First-principles data

Task: estimate the r2SCAN meta-GGA result for Hf3TaRh4 (Cm).
Answer: volume 17.2 Å³/atom

Measurements on unstrained MgTe (phase not stated) find a band gap of 3.49 eV.
Q: What does vdW-DF3-opt2 give for MgTe (R-3m) (-3% uniaxial strain along [11-20])?
A: The calculated band gap is 2.02 eV.

Q: What does PBEsol0 give for ZrTi2SiO8 (Cmmm)?
A: The calculated band gap is 4.20 eV.

Task: estimate the PET-OMAD-S (machine-learned potential) result for Cd3Zn3S5Se (P3m1).
Answer: lowest optical phonon at the zone centre (negative if imaginary) 28.47 cm⁻¹, mean lattice thermal conductivity at 300 K 7.472 W/(m K), lattice thermal conductivity across the c axis at 300 K 7.921 W/(m K), lattice thermal conductivity along the c axis at 300 K 6.574 W/(m K) and mean lattice thermal conductivity at 300 K with a single isotope of each element 7.769 W/(m K)

Task: estimate the DFT (PBEsol) result for ordered Ba0.5Sr2.5OS2 (Cm) (remark: doubtful).
Answer: mean electron mass 0.44 m_e

Q: What does r2SCAN meta-GGA give for FrCs4HBr4 (I4/m) (-1.5% strain applied along the [100] axis)?
A: The calculated smallest direct gap is 3.657 eV.

Task: estimate the DFT (PBEsol) result for La3Tl3SeS2Te3 (Cm).
Answer: longitudinal speed of sound in a polycrystal 2.950 km/s, transverse speed of sound in a polycrystal 1.642 km/s and elastic Debye temperature 170.7 K

Q: What does r²SCAN+SOC give for HfZrRh6 (P4/mmm)?
A: The energy of formation is -0.76 eV/atom.

Task: estimate the DFT (PBEsol) result for InGaP2 (P3m1) (at 0.5 GPa).
Answer: change in volume -0.666 %

Q: What does r2SCAN meta-GGA give for CoNi5 (P4/mmm) (+1.6% strain along [110], no Poisson relaxation)?
A: The density of states within about 0.2 eV of the Fermi level is 1.082 states/eV per atom, the spin polarisation near the Fermi level is -75.57 %, the largest spin moment on one atom is 1.994 μB, the energy relative to the unstrained cell is 2.507 meV/atom and the uniaxial stress, positive in tension is 4.674 GPa.

Task: estimate the vdW-DF-C09 result for ZrPdGeSi (Pmn21) (remark: doubtful: it includes the strain energy of another functional's geometry).
Answer: energy of formation -0.60 eV/atom

Task: estimate the HSE06 hybrid DFT result for Ti2NiAu (P4mm).
Answer: elastic constant C13 136.4 GPa, elastic constant C33 207.6 GPa, elastic constant C44 96.50 GPa, Poisson's ratio (Hill average) 0.317, longitudinal speed of sound in a polycrystal 5.063 km/s and transverse speed of sound in a polycrystal 2.620 km/s

When Mg3La (Fm-3m) is measured, the formation enthalpy is -12.9 kcal/mol, or -0.14 eV/atom (298 K).
Q: What does rSCAN give for Mg3La (Fm-3m)?
A: The energy of formation is -0.15 eV/atom.

Q: What does DFT (PBEsol) give for Y3ScO6 (R-3) (+1% uniaxial strain along [11-20])?
A: The volume is 13.9 Å³/atom.

Task: estimate the MACE-MPA-0 (machine-learned potential) result for Sc3Pd2Ni (P4/mmm) (-2% strain applied along the [110] axis).
Answer: lowest optical phonon at the zone centre (negative if imaginary) 71.71 cm⁻¹

Q: What does PET-OMAD-S (machine-learned potential) give for LiIrS2 (P-3m1)?
A: The lowest optical phonon at the zone centre (negative if imaginary) is 164.3 cm⁻¹.

Task: estimate the SCAN+rVV10 result for La2Se2S (R-3m).
Answer: volume 31.8 Å³/atom

Q: What does DD-r²SCANH give for KRb3Cl4F4 (Amm2)?
A: The calculated band gap is 6.87 eV.

Task: estimate the DFT (PBEsol) result for Ru4PtAl5 (P4/mmm).
Answer: lowest optical phonon at the zone centre (negative if imaginary) 69.72 cm⁻¹

Task: estimate the HISS+SOC result for YSc2 (R-3m).
Answer: volume 28.6 Å³/atom

Q: What does r2SCAN meta-GGA give for Au2B (P63/mmc) (on the lattice of Pt2B)?
A: The mean distance to the nearest neighbour is 2.213 Å and the mean distance from the Au site to its 3 nearest neighbours is 2.213 Å.

Task: estimate the HSE06+D3(BJ) result for ordered ZnCl1.5Br0.5 (Pmm2).
Answer: energy of formation -1.31 eV/atom

Task: estimate the optB88-vdW result for CsCaH2F (P4/mmm).
Answer: hole mass (harmonic mean over directions) 0.757 m_e

Q: What does HSE06 hybrid DFT give for AgPS (Pnma) (at p = 1.5 GPa)?
A: The calculated band gap is 0.85 eV.

In the lab, BaMoO4 (I41/a) shows a volume of 16.67 Å³/atom (298 K, diffraction).
Task: estimate the mBEEF result for BaMoO4 (P21/m).
Answer: volume 18.0 Å³/atom

Q: What does SevenNet-l3i5 (machine-learned potential) give for Hf2ZrCN2 (P3m1) (+1.5% uniaxial strain along [11-20])?
A: The lowest optical phonon at the zone centre (negative if imaginary) is 84.43 cm⁻¹.

Task: estimate the DFT (PBEsol) result for ZnGa2SiAs4 (I-42m) (biaxial ε_∥ = -1%, (100) plane).
Answer: calculated smallest direct gap 0.820 eV

Q: What does vdW-DF2 give for CoPSe (Pmn21)?
A: The energy of formation is -0.32 eV/atom.

Q: What does r²SCAN+SOC give for Sr2CuS3 (Immm) (in the unit cell of Ba2CuS3)?
A: The density of states within about 0.2 eV of the Fermi level is 0.124 states/eV per atom.

Q: What does MS-B86bl give for Ti2ZrC (C2/m)?
A: The density of states within about 0.2 eV of the Fermi level is 0.894 states/eV per atom.

Task: estimate the PET-OMAD-S (machine-learned potential) result for Mg3AlB8 (P6/mmm).
Answer: energy of formation -0.14 eV/atom

Task: estimate the r2SCAN meta-GGA result for Ag2AuIn (P4/mmm) (remark: without LO-TO splitting).
Answer: top optical phonon 144 cm-1